Simulation summary

Crystal	Space group	Case	Theory	Remark	Result	measured
orthorhombic Ga2In2P3Sb	Amm2	-	DFT (PBEsol)	-	formation enthalpy -0.18 eV atom⁻¹	-
tetragonal Al2CuAuSe4	I-4	shear strain of +3.38% between the [100] and [001] directions	SevenNet-0 (machine-learned potential)	-	strain energy per atom 1.837 meV per atom; σ_shear 0.744 GPa	-
monoclinic Ca3MgPBiI2	Pm	-	PET-MAD-S 1.6+D3(BJ) (machine-learned potential)	-	formation enthalpy -1.42 eV atom⁻¹	-
Al2Se3	R-3m	-	rev-vdW-DF2	-	formation enthalpy -0.81 eV atom⁻¹	Al2Se3 (phase not stated): formation enthalpy = -135 kcal/mol (298 K)
trigonal PdKO6Br	P312	-	DFT (PBEsol)	doubtful	electron effective mass 2.40 m_0	-
trigonal Zn2SrP2	P-3m1	-	HSE06@PBE	-	calculated minimum direct band gap 1.782 eV	smallest direct gap = 1.89 eV (powder, diffuse reflectance)
monoclinic AuPdO2	P2/m	-	TM	-	volume per atom 13.8 Å^3/atom	-
hexagonal Al3Ag2La	P6/mmm	-	DFT (PBEsol)	-	formation enthalpy -0.41 eV atom⁻¹	-
hexagonal AgIn	P6_3/mmc	-	DFT (PBEsol)	-	formation enthalpy 0.02 eV atom⁻¹	-
trigonal ZnCsSbBr6	P312	-	DFT (PBEsol)	-	volume per atom 37.9 Å^3/atom	-
rhombohedral ZnMg3STe3	R3m	-	DFT (PBEsol)	-	formation enthalpy -0.81 eV atom⁻¹	-
tetragonal CuMgCa	I4mm	-	HSE06 hybrid DFT	without LO-TO splitting	maximum zone-center phonon frequency (no LO-TO splitting) 240 1/cm	-
TeAsBr	P63mc	-	rVV10	-	electron effective mass 0.27 m_0	-
tetragonal AuKS2	P4/mbm	-	PET-OMat-S (machine-learned potential)	-	wavenumber of the lowest-lying optical phonon at the Brillouin zone centre (negative if imaginary) 14.63 1/cm; directionally averaged lattice thermal conductivity κL at 300 K 3.258 W/m·K; 300 K lattice thermal conductivity (LTC) transverse to the c axis 0.556 W/m·K; lattice thermal conductivity parallel to c (300 K) 8.663 W/m·K; average lattice thermal conductivity of the isotopically pure crystal at 300 K 3.299 W/m·K	-
KOsF6	R-3	-	G0W0+BSE	-	ground-state direct-exciton binding energy 4.855 eV; photon energy of the first optically allowed exciton resonance 5.768 eV; BSE refractive index at 589 nm 1.470	-
tetragonal Mg3BN3	P4/mmm	biaxially strained by +3% in the (001) plane, cell otherwise fixed	vdW-DF-cx	-	wavenumber of the lowest-lying optical phonon at the Brillouin zone centre (negative if imaginary) 146.5 1/cm	-